Within HSE06, tetragonal Al2GeSe (space group No. 122) is found to have a computed energy band gap of 1.80 eV.
orthorhombic CsCu2Cl3 (space group No. 63) was studied in GW (G0W0 from HSE06), where its computed energy band gap equals 3.99 eV. In experiments on CsCu2Cl3 (Cmcm), the optical gap is 4.33 eV (film, 90 K, optical absorption).
orthorhombic LuRuGe2 (space group No. 55) was studied in r²SCAN, where its computed energy band gap equals 0.00 eV.
monoclinic AgIr(SO4)2 (space group No. 12) was studied in HSE06, where its computed energy band gap equals 3.66 eV.
Within HSEsol, tetragonal In2GeTe4 (space group No. 82) is found to have a computed energy band gap of 1.00 eV.
orthorhombic HfV2O6 (space group No. 60) was studied in HSEsol, where its computed energy band gap equals 1.93 eV.
zinc-blende ZnS (space group No. 216) was studied in r2SCANh, where its computed energy band gap equals 3.37 eV. Experimentally, it has a band gap of 3.8 eV (zincblende, direct).
Within HSE06 with spin-orbit coupling, cubic Zr3Pd4Sb4 (space group No. 215) is found to have a computed energy band gap of 0.91 eV.
sulvanite (Cu3VS4) was studied in r2SCANh, where its computed energy band gap equals 1.86 eV. As measured, it has a band gap of 1.3 eV (infrared absorption edge).
Within HSE06, trigonal CaAl2Ge2O8 (space group No. 147) is found to have a computed energy band gap of 5.67 eV.
V3GeC2 (space group P63/mmc) was studied in r²SCAN, where its computed energy band gap equals 0.00 eV.
orthorhombic LiScSn2 (space group No. 63) was studied in r²SCAN, where its computed energy band gap equals 0.00 eV.
rhombohedral ordered Al2CSe0.5S0.5 (space group No. 160) was studied in HSE06, where its computed energy band gap equals 3.29 eV.
Within HSE06, MgZn3Se4 (space group P-43m) is found to have a computed energy band gap of 2.64 eV.
rhombohedral PbSnTe2 (space group No. 166) (start: r²SCAN) was studied in GW (G0W0 from r2SCAN), where its computed energy band gap equals 0.75 eV.
monoclinic ordered Sc2Te2.5Se0.5 (space group No. 12) was studied in HSE06, where its computed energy band gap equals 0.54 eV.